First-principles data

Calculations on Ni3Si2 (R-3m) with r2SCAN meta-GGA yield a volume of 12 Å³ per atom. Calculations on GaRh$_{2}$Ge (No. 225) with PET-OMat-S (machine-learned potential) yield a volume of 14 Å³ per atom. With DFT (PBEsol), we obtain for ordered In$_{0.5}$Al$_{0.5}$Te (No. 12) a volume of 27 Å³ per atom. Calculations on ordered KAl$_{0.5}$In$_{0.5}$Te$_{2}$ (No. 121) with r²SCAN+D3(BJ)-ATM yield a volume of 33 Å³ per atom. Calculations on Hf$_{4}$N (No. 221) with PET-OMat-S (machine-learned potential) yield a volume of 18 Å³ per atom. With DFT (PBEsol), we obtain for InRh$_{2}$Ti (No. 123) a volume of 15 Å³ per atom. Calculations on CoNaF$_{6}$ (No. 148) with CHGNet 0.3.0 (machine-learned potential) yield a volume of 14 Å³ per atom. With DFT (PBEsol), we obtain for SrLaAuSTe2 (Cmcm) (-0.8% biaxial strain in the (001) plane) a volume of 28 Å³ per atom. Calculations on Rh3PtAl4 (P4/mmm) with LAK yield a volume of 14 Å³ per atom. With PET-OMat-S (machine-learned potential), we obtain for Ta2W (P4/nmm) a volume of 17 Å³ per atom. Calculations on Ta$_{2}$Se (No. 129) (uniaxial strain ε = +2.4% along [100]) with r²SCAN+D3(BJ) yield a volume of 19 Å³ per atom. As measured, unstrained Ta2Se (P4/nmm) has a volume of 18.67 Å³/atom (diffraction). With r²SCAN+SOC, we obtain for ordered In$_{0.25}$Ga$_{0.75}$P$_{0.5}$Sb$_{0.5}$ (No. 6) (uniaxial strain ε = -1.5% along [100]) a volume of 25 Å³ per atom. With r2SCAN meta-GGA, we obtain for AlAsO4 (F-43m) a volume of 20 Å³ per atom. Experiment gives AlAsO4 (P3121) a volume of 13.66 Å³/atom (diffraction). Calculations on Ba2CoAuN (P4/mmm) (at 3 GPa) with PET-OMat-S (machine-learned potential) yield a volume of 23 Å³ per atom. With SevenNet-0 (machine-learned potential), we obtain for In$_{2}$MgSeS$_{3}$ (No. 1) (uniaxial strain ε = +2.4% along [100]) a volume of 27 Å³ per atom. Calculations on Al5As4Sb (I-4) with r2SCAN meta-GGA yield a volume of 24 Å³ per atom. With SOGGA, we obtain for CuAgCoBr4 (I-4) (+3% uniaxial strain along [110]) a volume of 26 Å³ per atom. Calculations on ZnIrTiMg (No. 216) with DFT (PBEsol) yield a volume of 15 Å³ per atom. Calculations on Pt3Au6ZnHg2 (Cmm2) (+2% biaxial strain in the (100) plane) with r2SCAN meta-GGA yield a volume of 17 Å³ per atom. With r²SCAN+D3(BJ)-ATM, we obtain for ZnNa$_{2}$KH$_{5}$ (No. 71) a volume of 13 Å³ per atom. With DFT (PBEsol), we obtain for KNa4Br5 (R-3m) a volume of 28 Å³ per atom. With r2SCAN meta-GGA, we obtain for MgZnIn4O8 (F-43m) (-1.5% uniaxial strain along [111]) a volume of 13 Å³ per atom. With r²SCAN+SOC, we obtain for Al (No. 166) a volume of 23 Å³ per atom. Experimentally, Al (Fm-3m) has a volume of 16.60 Å³/atom (diffraction). With MACE-MPA-0 (machine-learned potential), we obtain for ZnPd$_{2}$Ta$_{3}$ (No. 99) a volume of 16 Å³ per atom. With r2SCAN meta-GGA, we obtain for La$_{2}$Ca$_{3}$ (No. 166) a volume of 41 Å³ per atom. Calculations on HfO$_{2}$ (No. 29) with HSE06 hybrid DFT yield a volume of 11 Å³ per atom. When HfO2 (P21/c) is measured, the volume is 11.53 Å³/atom (diffraction). Calculations on zinc-blende BeSe (F-43m) (+1.2% biaxial strain in the (111) plane) with r2SCAN meta-GGA yield a volume of 18 Å³ per atom. Calculations on CuAuY (No. 107) with r2SCAN meta-GGA yield a volume of 19 Å³ per atom. With HSE06 hybrid DFT, we obtain for Nb$_{2}$C (No. 164) a volume of 14 Å³ per atom. With optB86b-vdW, we obtain for V5Pd (Cmmm) a volume of 13 Å³ per atom. With DFT (PBEsol), we obtain for NiSc$_{2}$As (No. 38) ((001) biaxial strain, ε = -3%) a volume of 17 Å³ per atom. With HSE06 hybrid DFT, we obtain for Sr4Br3Cl5 (Pm) a volume of 33 Å³ per atom.